Simulation summary

| Formula | Space group | System | Method | Remark | Average volume per atom [Å³ per atom] | observed |
|---|---|---|---|---|---|---|
| CdHgZn4S6 | P3m1 | - | DFT (PBEsol) | - | 21.1 | - |
| Ba5Mg | C2/m | - | r2SCAN+SOC | - | 57.9 | - |
| TiCu3Al | Cmcm | - | hybrid DFT (HSE06) | - | 13.2 | - |
| ZnCd2Sn3O6 | P4mm | - | rev-vdW-DF2 | - | 17.2 | - |
| SOI2 | P2_1/m | - | r2SCAN+D3(BJ) | - | 30.6 | - |
| Fe3CoMnNi | P4mm | under biaxial strain of +0.8% in the (001) plane | DFT (PBEsol) | - | 11.0 | - |
| RbMgBiCl6 | P312 | at a pressure of 3 GPa | N12 | - | 27.5 | - |
| Pb3Sn3S2Te4 | P4mm | - | DFT (PBEsol) | - | 30.0 | - |
| Ga8P3Sb5 | P3m1 | - | DFT (PBEsol) | - | 25.2 | - |
| LiMgAg2Au3 | C2 | - | MACE-MPA-0 (machine-learned potential) | - | 19.2 | - |
| AlGaN2 | P-3m1 | - | hybrid DFT (HSE06) | - | 8.8 | - |
| PdSnBi | R-3m | - | rVV10 | - | 25.9 | - |
| MgZn7S5Se3 | P3m1 | - | DFT (PBEsol) | - | 20.8 | - |
| Au2PdAg | Fm-3m | - | PET-OMat-S (machine-learned potential) | - | 17.3 | - |
| Nb5W2 | R-3m | - | PET-OMat-S (machine-learned potential) | - | 17.6 | - |
| RbLiWO4 | P31c | - | hybrid DFT (HSE06) | - | 18.8 | - |
| AgCu8 | P-31m | -0.5% uniaxial strain along [1-100] | DFT (r2SCAN) | - | 12.1 | - |
| Ag4Cu3Al | I4/mmm | - | DFT (r2SCAN) | - | 14.8 | - |
| NaBiTi2O6 (BNT) | R3 | under biaxial strain of +2.4% in the (0001) plane | PET-OMAD-S (machine-learned potential) | - | 12.0 | - |
| HfTi3Sn2 | P-3m1 | ordering with P-3m1 symmetry, 57% of pairs unlike | PET-MAD-S 1.6 (machine-learned potential) | - | 18.9 | - |
| Ca4SbBr5 | C2/m | +3% [010] uniaxial strain | DFT (PBEsol) | - | 32.8 | - |
| KYbSe2 (potassium ytterbium selenide) | P6_3/mmc | - | PET-OMat-S (machine-learned potential) | - | 28.7 | KYbSe2 (R-3m): volume 27.68 Å³/atom (293 K, diffraction) |
| BiVF6 | R-3 | - | DFT (r2SCAN) | - | 14.9 | - |
| Sr2Ir2GeSi | P4mm | - | DFT (r2SCAN) | - | 25.0 | - |
| Bi2Sb2S3 | R-3m | - | rev-vdW-DF2 | - | 27.4 | - |
| K2MnF5 (potassium pentafluoromanganate(III)) | P4/mmm | - | DFT (PBEsol) | not the ground state | 17.0 | - |
| Zr2N2O | I4/mmm | - | PET-OMat-S (machine-learned potential) | - | 17.9 | - |
| C40H60N2O6 | P-1 | at a pressure of 1 GPa | r2SCAN+D3(BJ) | - | 7.4 | C40H60N2O6 (P-1) at ambient pressure: volume 8.25 Å³/atom (120 K, diffraction) |
| SrCa3Po4 | Pm-3m | +1% biaxial strain in the (110) plane | PET-MAD-S 1.6 (machine-learned potential) | - | 36.3 | - |
| TiFe6Ge4Si2 | P6/mmm | +3% [1-100] uniaxial strain | DFT (r2SCAN) | doubtful: this method may have relaxed the cell to another structure than the given one | 13.4 | - |
| CaRhAs | P4_2/mmc | - | r2SCAN-L | - | 25.0 | - |
| TlH2N | P2_1/m | under biaxial strain of +1% in the (001) plane | rev-vdW-DF2 | doubtful: a label or description may not fit the structure that was computed | 13.9 | - |